Simulation summary

PBE run on trigonal Cd2ZnTe3(11-20) surface (P3m1, trigonal), 6.9 Å thin film finished: VBM depth below vacuum = 5.29 eV
PBE run on tetragonal TiRu2Al(110) surface (P4/mmm, tetragonal), 6.4 Å thin film (remark: doubtful: it includes the strain energy of another functional's geometry) finished: γ_surf = 2.41 J/m²
PBEsol0 run on rhombohedral GeSi7 (R3m, rhombohedral) finished: theoretical widest gap in the density of states around EF = 1.701 eV, theoretical occupied-unoccupied gap = 1.701 eV
AM05 run on SrSnO3 (R-3), In substituting for Sn, 1 in 6 finished: net magnetic moment of the simulation cell (spin only) = 1 μ_B, largest local spin magnetic moment μ_spin = 0.154 μ_B
PBEsol run on hexagonal Laves phase TaCr2(10-10) surface, 4.2 Å thin film (remark: doubtful) finished: average nearest-neighbour interatomic distance = 2.365 Å, distance between the top and bottom atomic planes of the slab = 2.460 Å, shortest nearest-neighbor distance = 2.145 Å
MACE-MPA-0 (machine-learned potential) run on HfSeTe, neutral Se vacancy in a sheet, under +2% of biaxial strain in its plane, 36-atom cell, from the pure elements finished: formation energy = 3.10 eV
LDA run on ZnSeO3 (Pnma) finished: mean atomic volume = 10.7 Å3/atom; vs experiment: ZnSeO3 (Pbca): volume 13.40 Å³/atom (diffraction)
HSE06@PBE run on BaSrO2, thin (11-20)-oriented layer, approximately 8 Å thick, {110} in cubic notation, with magnesium replacing the outermost barium finished: conduction band minimum below the vacuum level = 1.93 eV
PBEsol run on orthorhombic CoCu3 (Pmmm, orthorhombic) finished: lattice parameter a = 2.461 Å, unit-cell parameter b = 3.604 Å, cell parameter along the c axis = 5.041 Å, ρ_calc = 9.267 g cm⁻³, average nearest-neighbour interatomic distance = 2.461 Å, shortest nearest-neighbor distance = 2.461 Å
PBEsol run on rhombohedral Li3Al2(10-11) surface (R-3m, rhombohedral), 11.1 Å thin film finished: average nearest-neighbour interatomic distance = 2.726 Å, distance between the top and bottom atomic planes of the slab = 11.23 Å, shortest nearest-neighbor distance = 2.692 Å
PBEsol run on Lu2Zn17 (R-3m) finished: lattice parameter a = 8.738 Å, cell parameter along the c axis = 12.87 Å; vs experiment: a = 8.922, c = 13.102 Å (diffraction)
PBEsol run on β-Ge3N4(0001) surface (P6_3/m, hexagonal), 6.2 Å thin film finished: average nearest-neighbour interatomic distance = 1.782 Å, distance between the top and bottom atomic planes of the slab = 5.252 Å, shortest nearest-neighbor distance = 1.730 Å
r2SCAN run on Sr2CuO4 (I4/mmm) (remark: doubtful) finished: density of states within about 0.2 eV of the Fermi energy = 0.239 states/eV per atom
PBE run on trigonal ScInAlN3 (P3m1, trigonal) finished: ε(0) = 37.2
r2SCAN run on CsCl-type RuTi(110) surface, 12.9 Å thin film finished: density of states within about 0.2 eV of the Fermi energy = 0.572 states/eV per atom
rev-vdW-DF2 run on monoclinic WMoTe4 (C2/m, monoclinic) (remark: doubtful) finished: electron effective mass = 0.48 m₀